Pr5Ge3C [P63/mcm] was studied in r2SCAN meta-GGA, where its ΔHf equals -0.69 eV per atom.
NiCr2Se4 [C2/m] was studied in r2SCAN meta-GGA, where its elastic constant C11 equals 116 GPa, its elastic constant C12 equals 32.6 GPa, its elastic constant C13 equals 37.9 GPa, its elastic constant C22 equals 143 GPa, its elastic constant C23 equals 50.6 GPa and its elastic constant C33 equals 129 GPa.
Within r2SCAN meta-GGA, Ni9Ga2Al [P4/mmm] is found to have an absolute value of eQV_zz/h at the aluminum nucleus of 0.309 MHz and a frequency of the uppermost Al NQR line of 0.093 MHz.
C12H26Cl4N2O2Pt [P-1] was studied in r²SCAN+rVV10, where its atomization energy per atom with SOC equals 4.14 eV per atom.
Within r2SCAN meta-GGA, CrFe2Zn [Cmm2] is found to have a shortest Cr–Fe distance of 2.47 Å, a distance between nearest iron atoms of 2.47 Å and a distance between nearest zinc atoms of 2.47 Å.
Within r²SCAN+rVV10 shifted to the HSE06 gap, CsCuNpTe3 [Cmcm] is found to have a refractive index na at 589 nm of 3.07, an index of refraction for b-polarized light (589 nm) of 2.63 and a refractive index nc at 589 nm of 3.13.
Within r2SCAN meta-GGA, Y2TiIr2 [C2/c] is found to have a ΔHf of -0.86 eV per atom.
Within r2SCAN meta-GGA, Na3BiHg2O6 [C2/m] is found to have a shortest Bi–O distance of 2.13 Å, a shortest Hg–O distance of 2.35 Å and a shortest Na–O distance of 2.36 Å.
Measurements on SrY2O4 (Pnma) find a longitudinal speed of sound of 6.175 km/s (polycrystal, 99% dense, ultrasonic pulse-echo), a transverse speed of sound of 3.479 km/s (polycrystal, 99% dense, ultrasonic pulse-echo) and a Debye temperature of 471 K (ceramic, from elastic constants, ultrasonic pulse-echo). Within r2SCAN meta-GGA, CaFe2O4-type strontium yttrate is found to have a bulk modulus divided by modulus of rigidity of 1.77, a longitudinal wave speed cL of 6.31 km/s, a transverse speed of sound of 3.58 km/s, an average sound velocity of 3.98 km/s, a characteristic Debye temperature Θ of 485 K and a minimum phonon thermal conductivity of 1.3 W/(m K).
Within r²SCAN+rVV10, Hg3Tl6Se2S [C2/m] is found to have a N(EF) of 0.044 per eV per atom.
C4H2N4S4 [C2/c] was studied in r²SCAN+rVV10 shifted to the HSE06 gap, where its index of refraction for b-polarized light (589 nm) equals 1.94, its refractive index at 589 nm at 40° to the c axis equals 1.95 and its refractive index at 589 nm in a direction 30° from the a axis equals 2.23.
Cu2InF8 [I422] was studied in r2SCAN meta-GGA, where its real relative permittivity (n² − k²) at 633 nm equals 3.1 and its absorptive part ε2 of the complex permittivity for 633 nm light equals 0.35.